HSE06+D3(BJ) gives orthorhombic lanthanum tribromide (LaBr₃) (Cmcm) an ω_max(Γ) of the simulation cell of 171.5 1/cm. DFT (LDA) predicts that Mg2CdHgS2Se2 (Pmm2) (+1.5% biaxial strain in the (010) plane) has a calculated band gap of 1.08 eV. MACE-MPA-0 (machine-learned potential) predicts that tetragonal Ba₃Ti₂S₆ (I4/mmm) (-1% biaxial strain in the (001) plane) has a volume of 25.7 Å³ per atom. hybrid DFT (HSE06) gives hexagonal LaIr₃B₂ (P6/mmm) (remark: doubtful: it relaxed to a cell whose proportions differ from the given one's by over 8%) a volume of 13.6 Å³ per atom. When it is measured, the volume is 13.82 Å³/atom (diffraction). hybrid DFT (HSE06) predicts that BaFe2Si2N (I4/mmm) (remark: doubtful) has an E_f of -0.38 eV per atom. DFT (r2SCAN) gives rhombohedral BaNiBr₆ (R3̄m) a mass density of 4.774 g cm⁻³, a mean NN distance of 2.524 Å, an a of 10.02 Å, a unit-cell edge length c of 8.115 Å and a ⟨d_NN⟩ (Ba site, 14-fold coordination) of 3.635 Å. PET-OMat-S (machine-learned potential) predicts that orthorhombic Cu₂Si (Immm) has a K_0 of 131 GPa. MS2 gives tetragonal MgZr₂Si (P4/mmm) (on the lattice of MgZr2Ga) a density of states within about 0.2 eV of the Fermi energy of 0.874 states/eV per atom and an average band velocity magnitude at E_F of 3.583 10⁵ m/s. DFT (LDA) gives Zn2SiO4-III (Pnma) (-0.5% biaxial strain in the (010) plane) a calculated band gap of 2.72 eV. Measurements on unstrained Zn2SiO4 (willemite, R-3) find a band gap of 5.4 eV. r2SCAN+SOC gives tetragonal Ti₄IrZn₃ (P4/mmm) a volume of 15.1 Å³ per atom. DFT (r2SCAN) gives triclinic GaPS₂TeSe (P1) a static dielectric constant ε_0 of 9.2. hybrid DFT (HSE06) gives cubic YTiPdCu (F4̄3m) (remark: doubtful: the cell is unstable against strain in DFT) a K_0 of 86 GPa. DFT (r2SCAN) predicts that monoclinic MgZnZrTiN₄ (P2/m) (remark: doubtful: the cell and its end members may not have kept one structure) has an alloy formation enthalpy from the P2/m parent compounds Mg₂ZrTiN₄ and Zn₂ZrTiN₄ of -9.530 meV/atom. DFT-PBEsol predicts that L12 TaRh₃ (-3.6% uniaxial strain along [110]) has a lowest ω_opt(Γ) (< 0 if imaginary) of 127.6 1/cm. vdW-DF-C09 predicts that zircon (ZrSiO₄) (+1.5% biaxial strain in the (110) plane) has an E_strained − E_unstrained of 4.641 meV/atom and an average in-plane stress (σ_xx + σ_yy)/2 (tensile > 0) of 4.521 GPa. DFT-PBEsol gives NbNiGe (P4/nmm) a K_0 of 205 GPa. G0W0+BSE predicts that K2ScO6Cl (Fm-3m) has an E_B of the lowest-lying direct exciton of 0.649 eV and a n at 589 nm including e–h interaction of 2.029. DFT (LDA) gives monoclinic silver metaborate (AgBO₂) (C2/c) a lowest ω_opt(Γ) (< 0 if imaginary) of 94.53 1/cm. AM05 predicts that W2MoSnC4 (P3m1) has a volume of 12.9 Å³ per atom. SCAN predicts that tetragonal KMnSe₂ (I4̄m2) (remark: doubtful: it includes the strain energy of another functional's geometry) has an E_f of -0.94 eV per atom. HSE06+D3(BJ) predicts that trigonal ZrSnS₄ (P3̄m1) (2 + 2 superlattice) has a calculated band gap of 1.79 eV. HSE06+BSE predicts that rhombohedral MgGa₂HfO₆ (R3) has a n at 589 nm including e–h interaction of 2.067. hybrid DFT (HSE06) gives tetragonal Y₃Fe₂Cd (P4/mmm) a magnetic moment per atom of 0.93 μB/atom. DFT (r2SCAN) predicts that tetragonal VMoCu₂Al₂ (P4mm) has a density of states within about 0.4 eV of the Fermi energy of 0.469 states/eV per atom, an ω_max(Γ) of the simulation cell of 331.1 1/cm and an alloy formation enthalpy from the P4/nmm parent compounds VCuAl and MoCuAl of -7.283 meV/atom.